Calculations on calcium ruthenium silicide (Ca2RuSi2) [Immm] with r2SCAN yield a crystal density of 3.93 g cm⁻³, an energy relative to the most stable decomposition products of 115 meV atom⁻¹, a cohesive energy of 4.52 eV per atom and a density of states at the Fermi level of 0.54 per eV per atom.
With r2SCAN, we obtain for L12 Pt3Sn [Pm-3m] a crystal density of 17.92 g cm⁻³, an energy relative to the most stable decomposition products of -48 meV atom⁻¹, a cohesive energy of 5.47 eV per atom and a density of states at the Fermi level of 0.30 per eV per atom.
With r²SCAN+rVV10, we obtain for Tl2Cu2SnTe4 [Ibam] a crystal density of 7.22 g cm⁻³, an energy relative to the most stable decomposition products of 54 meV atom⁻¹, a cohesive energy of 3.10 eV per atom and a density of states at the Fermi level of 0.23 per eV per atom.
Calculations on pyrochlore Lu2Pt2O7 with HSE06 yield an enthalpy of formation of -2.07 eV per atom.
Calculations on platinum tin ruthenium sulfide (Pt7Sn8RuS8) [P1] with r2SCAN yield an enthalpy of formation of -0.59 eV per atom.
With r2SCAN, we obtain for Nb2Te2S [P21/m] an atomic volume of 27.0 A^3/atom.
Calculations on Ca2CdTe3 [Cc] with r²SCAN+rVV10 yield a bulk modulus B0 of 31 GPa.
With r2SCAN, we obtain for palladium telluride (Pd2Te) [Cmc21] a shear modulus G of 22 GPa and a Young's modulus of elasticity of 61 GPa.
Calculations on the (0001) surface of Zr6FeBi2 [P-62m] with r2SCAN yield a work function of 3.29 eV.
With r2SCAN, we obtain for fresnoite-type Ba2VSi2O8 (remark: the magnetic order is undecided) a net spin moment of 0.00 Bohr magnetons per atom.
With HSE06, we obtain for Ca4Sb2S [I-42d] an enthalpy of formation of -1.41 eV per atom.
Calculations on zirconium trisulphide (ZrS3) [P21/m] with r²SCAN+rVV10 yield a bulk modulus B0 of 43 GPa.
Calculations on AgIn2AsSe2 [I-4m2] with r²SCAN+rVV10, from the elastic constants yield a compressional wave speed in the polycrystal of 3.68 km s⁻¹, a S-wave velocity VS of the polycrystalline aggregate of 1.69 km s⁻¹ and a ΘD (elastic) of 185 K.
Calculations on niobium boride (Nb2B) [I4/mcm] with r2SCAN yield a bulk modulus B0 of 229 GPa.
With RPBE, we obtain for a (010)-oriented surface of tantalum tungsten boride (TaWB) [Cmcm] (slab: large) an adsorption energy of CO calculated with the RPBE functional of -1.43 eV.
Calculations on a (10-11)-oriented surface of Y2AsO [R-3m] with r²SCAN+rVV10 (remark: perhaps lowered by a distortion) yield a surface energy σ of 0.79 J/m².
With r2SCAN, we obtain for the (301) surface of Hf3Ge2 [P4/mbm] a surface energy σ of 2.07 J/m².
With r2SCAN, we obtain for chromium titanium vanadium telluride (CrTiVTe4) [Cm] a crystal density of 6.18 g cm⁻³, an energy relative to the most stable decomposition products of 22 meV atom⁻¹, a cohesive energy of 3.77 eV per atom and a density of states at the Fermi level of 0.24 per eV per atom.
With r²SCAN+rVV10, we obtain for CuPt-ordered InSb0.5As0.5 [R3m] a crystal density of 5.64 g cm⁻³, an energy relative to the most stable decomposition products of 27 meV atom⁻¹, a cohesive energy of 3.04 eV per atom and a density of states at the Fermi level of 0.01 per eV per atom.
Calculations on a neutral O vacancy in La6MoO12 [R-3] with r2SCAN yield a vacancy-induced change in total magnetic moment of 2 μ_B.
Experimentally, Pd2MnSn (Fm-3m) has a volume of 16.25 Å³/atom (diffraction). Calculations on Heusler Pd2MnSn with r2SCAN yield an atomic volume of 16.3 A^3/atom.
Calculations on Zr8Si7O28(AsO4) [I-4] with PBE0 yield an enthalpy of formation of -3.08 eV per atom.
With an estimate of Ce³⁺'s light (r²SCAN+U ΔSCF and a learned potential's force constants), we obtain for LaZn2PN4 [I-42m] a predicted Stokes shift ΔS of the Ce³⁺ activator of 0.13 eV and an estimated PL linewidth of each Ce(III) doublet component at T = 300 K of 150 meV.
With r²SCAN+rVV10, we obtain for InGeSe3 [R-3] a bulk modulus B0 of 32 GPa.